Simulation summary

* Heusler Co2MnGa (Fm-3m), +1.6% uniaxial strain along [110], other dimensions held: LDA+SOC electronic density of states near the Fermi level (within about 0.2 eV) 0.606 states/eV per atom, largest atomic spin magnetic moment 2.616 μB, largest orbital moment magnitude on any atom 0.019 μB [measured: unstrained Co2MnGa (L21, Fm-3m): ordered moment = 3 μB (for Mn)]
* calcium ferrite-type strontium indate, (001) biaxial strain, ε = -1.6%: r2SCAN longest Sr bond length in the first coordination shell 2.727 Å, strain perpendicular to the (001) plane 1.251 %
* monoclinic ordered In0.5Al0.25Ga0.25Te0.75Se0.25 (Cm): r²SCANh (remark: doubtful: it includes the strain energy of another functional's geometry) energy relative to the composition-weighted average of In2AlGaSe4 and In2AlGaTe4 in their Cm forms -0.583 meV/atom
* Sc2Ga2AlAs5 (I-4m2): HISS CBM effective mass 0.22 mₑ
* Mg2PbS3 (P-3m1): HSE06 (remark: doubtful: it includes the strain energy of another functional's geometry) heat of formation -1.2 eV atom⁻¹
* LiAgTa2Se6 (R3): LDA heat of formation -0.6 eV atom⁻¹
* AuGeP (R3m): LDA electronic density of states near the Fermi level (within about 0.2 eV) 0.336 states/eV per atom, mean magnitude of the group velocity on the Fermi surface 9.934 10⁵ m/s
* cubic PtZrGe (F-43m): PET-OMat-S (machine-learned potential) volume per atom 20 Å³/atom [measured: PtZrGe (Pnma): volume = 16.91 Å³/atom (295 K, diffraction)]
* Sc2AsS (R-3m): MACE-MPA-0 (machine-learned potential) softest optical mode frequency at q = 0 (negative if unstable) 153.5 cm^-1
* trigonal Zn6SSe5 (P3m1): PBEsol CBM effective mass 0.11 mₑ
* rhombohedral MgS2O6 (R3): rVV10 (remark: without LO-TO splitting) ω_max(Γ) 1143 cm^-1
* orthorhombic Zn3Ru6TaZr2 (Cmmm): HSE06 theoretical band gap Eg 0.0 eV
* orthorhombic AgHS (Aem2): GW (G0W0 from PBEsol) theoretical band gap Eg 3.1 eV
* tetragonal MgTi (P4/nmm): PBEsol (remark: doubtful) mean magnitude of the group velocity on the Fermi surface 3.045 10⁵ m/s
* orthorhombic AlYSc4N6 (Amm2): DSH theoretical lowest direct bandgap 1.569 eV
* monoclinic AuAg3CsRbAs2 (Cm): r2SCAN mean As-site bond distance (CN = 4) 2.474 Å
* Rb2MgCdAs2 (P-4m2): PBEsol elastic stiffness constant C13 14.32 GPa, elastic stiffness constant C33 33.19 GPa, elastic stiffness constant C44 12.00 GPa, νH 0.232, longitudinal sound velocity vl (polycrystalline) 3.268 km/s, transverse sound velocity vt of the polycrystalline aggregate 1.931 km/s
* In3PAsSb (Cm): PBEsol bulk modulus 53 GPa
* trigonal Al2CaC2 (P-3m1): r2SCAN theoretical lowest direct bandgap 2.213 eV
* rhombohedral Bi2Pt2Pd (R-3m), (0001) biaxial strain, ε = +2%: LDA theoretical band gap Eg 0.0 eV
* orthorhombic Ti5Te (Cmmm), external pressure of 4 GPa: PBEsol softest optical mode frequency at q = 0 (negative if unstable) 133.4 cm^-1
* monoclinic ordered Sc0.5In0.5N (C2/m): r2SCAN CBM effective mass 0.48 mₑ
* cubic Sr3PCl3 (Pm-3m): PBEsol bulk modulus 37 GPa
* rhombohedral ordered Sn0.2Ge0.1Si0.7 (R3m): r2SCAN heat of formation 0.1 eV atom⁻¹